DFT results

Q: What does PBE give for Hf2TiNbN4 [Pmn21] (-2% biaxial strain in the (001) plane)?
A: The cell volume per atom is 11 Å^3/atom.

Task: estimate the MACE-MPA-0 (machine-learned potential) result for MgCd2ZnS4 [P3m1] (10% unlike-species pairs, P3m1 ordering).
Answer: cell volume per atom 24 Å^3/atom

Task: estimate the r2SCAN+rVV10 result for CdSn5S6 [Pm] ((010)-plane biaxial strain: +0.75%).
Answer: cell volume per atom 24 Å^3/atom

Task: estimate the PBEsol result for Hf2Zr3VN6 [C2] (-1.5% [010] uniaxial strain).
Answer: cell volume per atom 11 Å^3/atom

In the lab, CdSe (P63mc) shows a volume of 28.05 Å³/atom (diffraction).
Q: What does Stillinger-Weber (force field) give for cubic cadmium selenide [F-43m]?
A: The cell volume per atom is 28 Å^3/atom.

Task: estimate the r2SCAN+D3(BJ) result for ordered Sc0.5Al0.5N [P4/mmm] ((100)-plane biaxial strain: +1.6%).
Answer: cell volume per atom 10 Å^3/atom

Q: What does PBEsol give for NiZnS2 [C2/m]?
A: The cell volume per atom is 16 Å^3/atom.

Q: What does PBE+U give for Ca2CoO3F [Cmme]?
A: The cell volume per atom is 13 Å^3/atom.

Experimentally, Sb (R-3m) has a volume of 30.14 Å³/atom (diffraction).
Task: estimate the PBE+D3(BJ) result for rhombohedral Sb [R-3m] (started as R-3m).
Answer: cell volume per atom 30 Å^3/atom

Task: estimate the PBE result for LuNiC2 [Amm2].
Answer: cell volume per atom 12 Å^3/atom

Q: What does PBEsol give for ScCu2InO4 [C2/m] ((010)-plane biaxial strain: +1%)?
A: The cell volume per atom is 13 Å^3/atom.

When GaS (P63/mmc) is measured, the volume is 21.57 Å³/atom (diffraction).
Task: estimate the SevenNet-0+D3(BJ) (machine-learned potential) result for GaS [R-3m].
Answer: cell volume per atom 22 Å^3/atom